Calculated properties

We ran r2SCAN on a (210)-oriented Zn₄Cu₄Ca₃ surface (space group Immm, no. 71) and found that its surface energy is 0.94 J/m².
We ran Meep, on r²SCAN with the gap of VASP's r²SCAN on pyrochlore Ru₂Gd₂O₇ (gap: own, wavelength: 365, period: 100, width: 30, height: 150) and found that its ER of the wire-grid polarizer (WGP) at 365 nm is 13.9 dB and its optical transmission through the wire-grid polarizer (WGP) at 365 nm is 73 %.
We ran HSE06 on Pt₂AgSe₃ (space group P3̄m1, no. 164) and found that its E_f is -0.43 eV atom⁻¹.
We ran r²SCAN+U on V2Si4O11 (space group P-1) and found that its calculated band-gap energy is 1.72 eV.
We ran r2SCAN on CdCu₂GeSe₂S₂ (space group Pmn2₁, no. 31) and found that its E_f is -0.47 eV atom⁻¹.
We ran perturbation theory (r²SCAN+U) on W₃Ca₂O₈ (space group Cm, no. 8) and found that its high-frequency dielectric constant ε_∞ used in the AMSET calculation is 5.6.
When a (011̄2)-oriented ZnB₂C₈N₈ surface (space group P3̄m1, no. 164) is calculated with r²SCAN+rVV10, the surface energy is 0.28 J/m².
We ran r2SCAN on blue gold (In₂Au) and found that its elastic shear modulus is 22 GPa and its Young modulus is 59 GPa.
When ilmenite-type MnNaCl₃ (temperature: 300) is calculated with Boltzmann equation in the hybrid HSE06, the mean relative phonon linewidth at 300 K (BTE, HSE06) is 6.70 % and the coherence (tunnelling) conductivity normalised to total κ_L at 300 K (HSE06 + BTE) is 27.00 %.
In experiments on Ba3P2O8 (R-3m), the volume is 14.63 Å³/atom (300 K, diffraction). We ran r2SCAN on Ba₃P₂O₈ (space group R3̄m, no. 166) and found that its cell volume per atom is 14.7 A^3/atom.
We ran r2SCAN on NiSrAs₂ (space group Cmcm, no. 63) and found that its net magnetization is 0.00 μ_B/atom.
We ran r2SCAN on Fe5Al6 (space group Immm) and found that its cell volume per atom is 13.3 A^3/atom.
We ran r2SCAN on V5Ge3 (space group P63/mcm) and found that its density ρ is 6.85 g/cm³, its signed distance to the hull of all other phases (positive above) is 39 meV per atom, its cohesive energy is 4.76 eV atom⁻¹ and its total DOS at the Fermi energy is 0.69 per eV per atom.
We ran r²SCAN+rVV10 on a (111̄)-oriented ZnAg₂Br₂Cl₂ surface (space group C2, no. 5) (remark: perhaps lowered by a distortion) and found that its surface energy is 0.31 J/m².
When the (011) surface of LaNb7O12 (space group P21/c) is calculated with r²SCAN+rVV10, the surface energy is 1.53 J/m².
We ran r2SCAN on Ru₆CoSi (space group P4/mmm, no. 123) and found that its net magnetization is 0.00 μ_B/atom.
When NbGaO₄ (space group C2/m, no. 12) is calculated with HSE06, the calculated band-gap energy is 5.12 eV.
We ran r²SCAN+rVV10 on wurtz-kesterite SnZnLi₂S₄ and found that its E_f is -1.05 eV atom⁻¹.
When Sc₂SbS (space group R3̄m, no. 166) is calculated with the Boltzmann equation for a metal (on r²SCAN's electron-phonon coupling, with PBEsol's spin-orbit correction), the electron MFP at 300 K (r²SCAN, incl. SOC correction if any) is 4.5 nm, the resistivity due to phonon scattering at 300 K, calculated with the r2SCAN functional and any correction for spin-orbit interaction is 39.37 μΩ-cm, the 300 K resistivity of 8-nm-wide square nanowires from r2SCAN, corrected for spin-orbit interaction where applicable is 51.5 μΩ-cm, the electron Drude lifetime τ_D at T = 300 K from r2SCAN, with spin–orbit correction if any is 8.4 fs, the ratio of the resistivity along the least conductive direction to that along the most conductive is 1.74 and the electron-phonon resistivity at 300 K along the direction of highest conductivity is 33.81 μΩ-cm.
When SnAu₂Ag₃ (space group Fddd, no. 70) is calculated with r2SCAN, the net magnetization is 0.00 μ_B/atom.
When ordered Au₂Se₂.₅S₀.₅ (space group Pmmn, no. 59) is calculated with r2SCAN, the density ρ is 8.83 g/cm³, the signed distance to the hull of all other phases (positive above) is 198 meV per atom, the cohesive energy is 2.84 eV atom⁻¹ and the total DOS at the Fermi energy is 0.53 per eV per atom.
We ran r2SCAN on a (103)-oriented Pb₂Pd₂K surface (space group I4/mmm, no. 139) (remark: perhaps lowered by a distortion) and found that its surface energy is 0.42 J/m².
We ran Meep, on r²SCAN on Zr8O3N2 (space group C2/m) and found that its ER of the wire-grid polarizer (WGP) at 365 nm is 27.3 dB and its optical transmission through the wire-grid polarizer (WGP) at 365 nm is 65 %.
We ran r2SCAN on MgP₂ (space group Pna2₁, no. 33) and found that its bulk modulus B_0 is 59 GPa.
We ran PBEsol on a (010)-oriented Bi₄La₅Se surface (space group Immm, no. 71) and found that its surface energy is 0.52 J/m².
We ran r2SCAN on RbBePO4 (space group Pna21) and found that its cell volume per atom is 13.3 A^3/atom.
When huntite-type GdGa₃B₄O₁₂ is calculated with HSE06, the calculated direct gap E_g^dir is 6.96 eV.
We ran r²SCAN0 on B20 RuSi and found that its static dielectric constant is 31.3.
We ran r2SCAN on ZrNa₂TeO₆ (space group P2₁/c, no. 14) and found that its net magnetization is 0.00 μ_B/atom.
We ran Boltzmann equation in r²SCAN on ordered Mg₀.₅Cd₀.₅Se (space group Pna2₁, no. 33) (temperature: 300) and found that its κ_l,avg (300 K, phonon BTE, r2SCAN) is 4.79 W/mK, its lattice thermal conductivity along the least conductive direction at 300 K (BTE, r2SCAN) is 4.49 W/mK, its κ_L,max/κ_L,min at 300 K (r2SCAN, BTE) is 1.17, its average frequency-normalised phonon linewidth at 300 K (Boltzmann transport, r2SCAN) is 1.08 % and its ratio of coherence conductivity κ_c to total lattice thermal conductivity κ_L at 300 K (BTE with the r2SCAN functional) is 1.94 %.
When a (311̄)-oriented Sn₂Zn₂SbAs₃ surface (space group C2, no. 5) is calculated with r²SCAN+rVV10, the surface energy is 0.74 J/m².
When MgSnP2 (space group I-42d) is calculated with TASK, the excess of the minimum direct energy gap over E_g (DFT, TASK functional) is 0.11 eV.